Q: What does PBEsol give for NbAg2 (Immm)?
A: The elastic Debye temperature is 259.0 K.

Q: What does PBEsol give for ordered Ge$_{0.5}$Si$_{0.5}$O$_{2}$ (#113) (biaxially strained by +1.6% in the (100) plane)?
A: The lowest optical phonon at the zone centre (negative if imaginary) is 197.0 cm⁻¹, the mean electronic relative permittivity is 3.978 and the long-wavelength refractive index (mean over directions) is 1.994.

Task: estimate the r²SCAN result for MgScRhPt (#131) (remark: doubtful).
Answer: energy relative to the F-43m order -13.64 meV/atom

Q: What does PBEsol give for CeZnMg (#194)?
A: The density of states within about 0.2 eV of the Fermi level is 2.237 states/eV per atom, the spin polarisation near the Fermi level is 54.21 % and the largest spin moment on one atom is 0.724 μB.

Task: estimate the r²SCAN result for LuNiSi (#109).
Answer: bulk modulus 124 GPa

Q: What does SevenNet-0 (machine-learned potential) give for MnRh2Pd6 (C2/m) (remark: not the ground state)?
A: The shear modulus (Hill average) is 46.46 GPa, the Young's modulus (Hill average) is 126.7 GPa, the Poisson's ratio (Hill average) is 0.364, the longitudinal speed of sound in a polycrystal is 4.424 km/s, the transverse speed of sound in a polycrystal is 2.047 km/s and the elastic Debye temperature is 278.6 K.

Q: What does HSE06 give for TiRh2Al5 (Cm)?
A: The energy of formation is -0.65 eV/atom.

Q: What does LDA give for CrFe$_{5}$Al$_{4}$ (#123)?
A: The volume is 10.9 Å³/atom.

Q: What does r²SCAN give for Sr2BaAsPO8 (R3m)?
A: The median energy of the optical transitions is 11.71 eV.

Q: What does PBEsol give for Mg3BN3 (P4/mmm) (+1% uniaxial strain along [001])?
A: The volume is 10.7 Å³/atom.
In experiments on unstrained Mg3BN3 (P63/mmc), the volume is 12.46 Å³/atom (diffraction).

Q: What does r²SCAN give for Ti$_{5}$In$_{11}$ (#99)?
A: The volume is 20.5 Å³/atom.

Q: What does r²SCAN give for AgMnPO5 (P-1)?
A: The largest spin moment on one atom is 2.704 μB.

Q: What does PBEsol give for MnCo$_{7}$ (#139)?
A: The density is 9.016 g/cm³, the mean distance to the nearest neighbour is 2.398 Å, the lattice constant a is 3.939 Å, the lattice constant c is 11.10 Å and the mean distance from the Co site to its 8 nearest neighbours is 2.409 Å.

Task: estimate the HSE06 result for InGa$_{4}$P$_{4}$Sb (#160).
Answer: theoretical band gap 0.62 eV

Task: estimate the rev-vdW-DF2 result for VOF$_{2}$ (#44) (up-down-up-down spin configuration).
Answer: largest spin moment on one atom 1.026 μB and energy relative to the parallel start -0.524 meV per V atom

Task: estimate the HISS result for K2TaAlO6 (Fm-3m).
Answer: volume 11.7 Å³/atom

Q: What does PBEsol give for K4Ta3NbO12 (Im-3m) (-1% biaxial strain in the (111) plane)?
A: The volume is 12.5 Å³/atom.

Task: estimate the HSE06 result for NiPtAg$_{4}$Cu$_{10}$ (#6) (+3% [001] uniaxial strain).
Answer: density of states within about 0.4 eV of the Fermi level 0.261 states/eV per atom

Task: estimate the r2SCAN+D3(BJ) result for C$_{5}$H$_{4}$N$_{2}$O$_{2}$ (#11).
Answer: volume 9.5 Å³/atom
As measured, it has a volume of 10.17 Å³/atom (293 K, diffraction).

Task: estimate the SevenNet-0 (machine-learned potential) result for Eu$_{2}$H$_{3}$Br (#164).
Answer: energy of formation -1.04 eV/atom

Task: estimate the PBEsol result for PrTiGe (#129) (biaxially strained by +1.6% in the (100) plane) (remark: doubtful).
Answer: density of states within about 0.2 eV of the Fermi level 3.455 states/eV per atom and spin polarisation near the Fermi level 70.55 %

Task: estimate the LDA result for Kr (#225) (external pressure of 8 GPa).
Answer: volume 26.4 Å³/atom

Task: estimate the TM result for orthorhombic tridymite (SiO$_{2}$) (#20) (biaxially strained by +1.6% in the (010) plane).
Answer: theoretical smallest direct gap 5.573 eV
In experiments on unstrained SiO2 (P42/mnm), the optical gap is 8.75 eV (single crystal, 290 K, optical absorption threshold).

Q: What does MACE-MPA-0 (machine-learned potential) give for InBi (#129) (biaxially strained by +1.5% in the (100) plane)?
A: The volume is 32.3 Å³/atom.
In the lab, unstrained InBi (P4/nmm) shows a volume of 29.88 Å³/atom (diffraction).

Task: estimate the LDA result for Ni$_{3}$CuAl$_{6}$ (#156) (strained +2.25% in shear between [1$\bar{1}$00] and [0001]).
Answer: density of states within about 0.2 eV of the Fermi level 0.233 states/eV per atom

Q: What does r²SCAN give for MgZnSc$_{4}$Se$_{8}$ (#216) (biaxially strained by -0.5% in the (001) plane)?
A: The volume is 24.3 Å³/atom.

Q: What does MS1 give for TaNbRuCo3 (R3m)?
A: The net moment is 0.73 μB/atom.

Task: estimate the PBEsol result for Fe$_{2}$Co$_{3}$MnNi$_{2}$ (#65) (remark: not the ground state).
Answer: theoretical band gap 0.00 eV

Q: What does rVV10 give for Rb$_{2}$HCl (#123)?
A: The energy of formation is -1.18 eV/atom.

Task: estimate the WC result for ordered Hf$_{0.5}$Ti$_{0.5}$F$_{3}$ (#225).
Answer: net moment 0.25 μB/atom

Q: What does PBEsol give for GeSi$_{13}$ (#8) (-0.8% [010] uniaxial strain)?
A: The hole mass (harmonic mean over directions) is 0.213 m_e, the energy relative to the unstrained cell is 0.645 meV/atom and the uniaxial stress, positive in tension is -1.265 GPa.

Q: What does PBEsol give for SnGe$_{2}$SiO$_{8}$ (#65) (-1.6% [010] uniaxial strain)?
A: The mean electron mass is 0.26 m_e.